DFT results

At the r²SCAN+rVV10 level, BaRhO6I (space group P312) (at 15 GPa) shows an atomic volume of 13.4 Å^3/atom.
According to HSE06 hybrid DFT, Cs2Sn2STe2 (space group C2/m) has an atomic volume of 42.8 Å^3/atom.
According to r2SCAN meta-GGA, AgNiAl2 (space group Pmma) has an atomic volume of 14.2 Å^3/atom.
At the DFT (PBEsol) level, AuGe4 (space group Ccce) (+1.2% biaxial strain in the (010) plane) shows an atomic volume of 18.8 Å^3/atom.
According to GFN1-xTB (tight binding), Rh6Pt (space group C2/m) has an atomic volume of 14.8 Å^3/atom.
At the DFT (PBEsol) level, Mn2AgSnTe4 (space group I-42m) shows an atomic volume of 31.2 Å^3/atom.
At the MACE-MPA-0 (machine-learned potential) level, MgSc5Mn3Ni3 (space group Imm2) shows an atomic volume of 16.5 Å^3/atom.
According to PET-OMAD-S (machine-learned potential), In2Ge2S7 (space group Fd-3m) has an atomic volume of 20.1 Å^3/atom.
At the r2SCAN meta-GGA level, Y2Cu2S (space group P-6m2) shows an atomic volume of 20.5 Å^3/atom.
At the r2SCAN meta-GGA level, Ni7AgCuSn3 (space group Imm2) shows an atomic volume of 13.3 Å^3/atom.
According to r2SCAN meta-GGA, VPd6Au2 (space group C2/m) has an atomic volume of 15.4 Å^3/atom.
At the DFT (PBEsol) level, Ba2MgS2Br2 (space group I4/mmm) (biaxial ε∥ = +1.2%, (001) plane) shows an atomic volume of 28.9 Å^3/atom.
According to PET-OMat-S (machine-learned potential), Pb2Cd3SnS6 (space group P3m1) has an atomic volume of 23.5 Å^3/atom.
According to r2SCAN meta-GGA, Ca4H6BrCl (space group C2/m) (+1.5% uniaxial strain along [010]) has an atomic volume of 14.7 Å^3/atom.
According to DFT (PBEsol), Fe6GaGe (space group P-6m2) (biaxial ε∥ = -2%, (0001) plane) has an atomic volume of 11.2 Å^3/atom.
According to mBEEF, Sr2P2O5 (space group Immm) has an atomic volume of 19.8 Å^3/atom.
According to DFT (PBEsol), CdSnZn2Te4 (space group I-4) has an atomic volume of 33.2 Å^3/atom.
At the DFT-LDA level, Ga2CS (space group I-42d) shows an atomic volume of 15.7 Å^3/atom.
According to HSE06+D3, C2H6O6 (space group P21/c) (external pressure of 3 GPa) has an atomic volume of 7.4 Å^3/atom. Measurements on C2H6O6 (P21/c) at ambient pressure find a volume of 8.73 Å³/atom (100 K, diffraction).
At the r²SCAN+D3(BJ) level, CO2-III (space group Cmce) (-2.4% uniaxial strain along [100]) shows an atomic volume of 13.4 Å^3/atom. In the lab, unstrained CO2 (Pa-3) shows a volume of 14.82 Å³/atom (150 K, diffraction).
According to r²SCAN-L, Sn3HgS4 (space group P-43m) has an atomic volume of 32.1 Å^3/atom.
At the DFT-LDA level, TiSnS2Te2 (space group P-3m1) (remark: doubtful: it relaxed to a cell whose proportions differ from the given one's by over 8%) shows an atomic volume of 22.6 Å^3/atom.
At the HSE06 hybrid DFT level, NbNi2Al8 (space group Immm) shows an atomic volume of 14.8 Å^3/atom.
According to DFT (PBEsol), IrNi3SiGe (space group P-6m2) has an atomic volume of 12.1 Å^3/atom.
At the r2SCAN meta-GGA level, γ′-TiCo3 (biaxial ε∥ = +1.5%, (110) plane) (remark: doubtful) shows an atomic volume of 11.8 Å^3/atom. As measured, unstrained TiCo3 (Pm-3m) has a volume of 11.38 Å³/atom (diffraction).
At the rVV10 level, Hf4Ni4BiSb3 (space group Fmm2) shows an atomic volume of 21.9 Å^3/atom.
At the r2SCAN meta-GGA level, Au2Mg3 (space group R-3m) shows an atomic volume of 19.9 Å^3/atom.
According to HSE12, rock-salt burnt lime (biaxial ε∥ = -1.2%, (110) plane) has an atomic volume of 13.5 Å^3/atom. Experiment gives unstrained CaO (Fm-3m) a volume of 13.92 Å³/atom (300 K, diffraction).
At the r²SCAN+SOC level, Ti6IrBi (space group Pm-3) (external pressure of 6 GPa) shows an atomic volume of 16.3 Å^3/atom.
At the DFT (PBEsol) level, Y4Si5Ge (space group C2/m) shows an atomic volume of 19.6 Å^3/atom.
At the SevenNet-0 (machine-learned potential) level, Ru3AlCo3 (space group R3m) (remark: not the ground state) shows an atomic volume of 12.6 Å^3/atom.
At the rSCAN level, ordered GaTe0.5S0.5 (space group P4/mmm) shows an atomic volume of 21.9 Å^3/atom.